Computed values

Task: estimate the HSE result for SrCaSn2O6 [Pmc21].
Answer: average volume per atom 12.8 Å^3/atom

Q: What does r²SCAN give for GdLuO2(O2) [No. 8]?
A: The average volume per atom is 12.8 Å^3/atom.

Q: What does r²SCAN give for Be2B2O5 [No. 5]?
A: The average volume per atom is 6.9 Å^3/atom.

When KScS2 (R-3m) is measured, the volume is 22.76 Å³/atom (292 K, diffraction).
Q: What does r²SCAN+rVV10 give for KScS2 [No. 166]?
A: The average volume per atom is 22.7 Å^3/atom.